Compound	Space group	System	Functional	Remark	Mean atomic volume [Å³/atom]	experimental value
Ga3PAsSb	Cm	-	PBE	-	24.6	-
hexagonal YAlO3	P63/mmc	-	r²SCAN	-	11.8	volume = 12.34 Å³/atom (diffraction)
Pd	Fm-3m	at 4.5 GPa	GFN1-xTB (tight binding)	-	15.4	Pd (Fm-3m) at ambient pressure: volume = 14.75 Å³/atom (diffraction)
BiAlO3	R3m	-	PBEsol	-	11.1	-
Pb2HfNbO6	Fm-3m	-	r²SCAN	-	13.7	-
heazlewoodite (Ni3S2)	-	-1.6% uniaxial strain along [11-20]	PBEsol	-	12.8	unstrained Ni3S2 (R32): volume = 13.60 Å³/atom (diffraction)
Ge2Sb2Te5	Cm	+2% biaxial strain in the (001) plane	PBEsol	-	30.7	-
Nb2CGe	R-3m	-	r²SCAN	-	14.6	-
Ga2O2Se	I4/mmm	-	WC	-	13.3	-
NaLaTa2O6	P4/mmm	-	PET-OMAD-S (machine-learned potential)	-	12.7	-
MoSSe	P-6m2	-	GFN1-xTB (tight binding)	doubtful: it relaxed to a cell whose proportions differ from the given one's by over 8%	19.0	-
SnSi6C	Cm	-	vdW-DF-cx	-	18.8	-
ZrPtAs2Cl2	P2/m	-	r²SCAN+D3(BJ)	-	21.8	-
Sc3AlN4	C2/m	-	LDA	-	10.3	-
TiGeSiO6	P2	-	SevenNet-l3i5 (machine-learned potential)	-	17.0	-
TaW2Mo2C5	P3m1	-	PBEsol	-	10.4	-
PbSi5N8	R-3m	-	GFN1-xTB (tight binding)	-	9.8	-
SiGe	Pmm2	+0.8% biaxial strain in the (001) plane	PBE	-	22.1	-
Y4Pd4AlBi	P4/m	-	PW91	-	22.3	-
Zr2TlC	P63/mmc	-	PET-OMAD-S (machine-learned potential)	-	18.0	-
Sb2O3	P42/mcm	-	r²SCAN	-	14.6	Sb2O3 (Fd-3m): volume = 17.34 Å³/atom (diffraction)
LiCu2F5	Cmcm	-1.2% uniaxial strain along [001]	PBEsol	-	11.9	-
LaIr3	R-3m	+3% uniaxial strain along [1-100]	r²SCAN	-	18.8	-
GeSi2O6	C2	+1.5% biaxial strain in the (010) plane	PET-OMat-S+D3(BJ) (machine-learned potential)	-	13.3	-
Pb2InNbO6	Amm2	-	PBE	-	15.3	-
NbVO5	Pnma	+3.6% biaxial strain in the (001) plane	PBEsol	-	16.9	-
La2Si2O7	P21/m	+0.5% biaxial strain in the (001) plane	r²SCAN	-	14.9	unstrained La2Si2O7 (P-1): volume = 13.17 Å³/atom (diffraction)
rutile NiF2	-	-	PBEsol	-	10.9	volume = 11.12 Å³/atom (diffraction)
rocksalt LaSe	-	-	SevenNet-l3i5 (machine-learned potential)	-	28.4	volume = 27.65 Å³/atom (diffraction)
anatase TiO2	-	-	PBE	-	11.7	volume = 11.35 Å³/atom (298 K, diffraction)
NbSiCSn	Pmm2	-	rev-vdW-DF2	-	17.0	-
CuFeV2O7	C2	+2.4% biaxial strain in the (010) plane	PBEsol	-	11.9	-